Simulation summary

Within PBEsol, D022 VPt3 (I4/mmm, No. 139) (under uniaxial strain of -3% in the [110] direction, other dimensions fixed) is found to have a net magnetic moment of 0.12 μB per atom. Experimentally, unstrained VPt3 (I4/mmm) has a saturation moment per atom of 0.025 μB (4.2 K, high-field magnetization to 150 kOe).
Within LAK, strontium iron tantalum oxide (Sr2FeTaO6) (P4/mmm, No. 123) is found to have a net magnetic moment of 0.49 μB per atom.
Within PBEsol, hafnium tantalum titanium oxide (HfTaTi2O8) (Pmmm, No. 47) is found to have a net magnetic moment of 0.05 μB per atom.
strontium lanthanum ruthenium oxide (Sr2LaRuO6) (R-3, No. 148) ((11-20) plane strained biaxially by +3%, remaining dimensions unchanged) was studied in PBE0@PBE, where its net magnetic moment equals 0.30 μB per atom.